Calculated properties

ZnGaAlSe4 (I-4), electrons as charge carriers
functional: r2SCAN+SOC
maximum power factor divided by relaxation time at 300 K with a Seebeck coefficient magnitude of at least 100 μV/K: 1.8 ×10¹⁰ W/(m K² s)
maximum power factor divided by relaxation time at 600 K with a Seebeck coefficient magnitude of at least 100 μV/K: 11 ×10¹⁰ W/(m K² s)
maximum power factor divided by relaxation time at 900 K with a Seebeck coefficient magnitude of at least 100 μV/K: 28 ×10¹⁰ W/(m K² s)

Co2Ta9S6 (P-62m)
functional: r²SCAN
remark: has imaginary modes; without LO-TO splitting
ω_max(Γ): 430 cm⁻¹

beta-NiAl
functional: r²SCAN
volume per atom: 11.7 A^3/atom
observed: volume = 11.96 Å³/atom (diffraction)

SrAgScTe3 (P21/m)
functional: r2SCAN+SOC
remark: The undoped crystal's own electrons and holes change the coefficient by 10 μV/K or more up to 10¹⁸ per cm³ at 600 K and up to 10¹⁹ at 900 K, and the second set's often at heavier doping and lower temperature too. Those values hang on the gap, and on giving electrons and holes the same relaxation time. r2SCAN usually makes a gap too narrow. HSE06 gives these bands a gap of 0.81 eV
undoped σ/τ along the least conducting axis at 300 K: 8.7e-05 ×10¹⁸ per Ω m s
undoped σ/τ along the least conducting axis at 600 K: 0.018 ×10¹⁸ per Ω m s
undoped σ/τ along the least conducting axis at 900 K: 0.13 ×10¹⁸ per Ω m s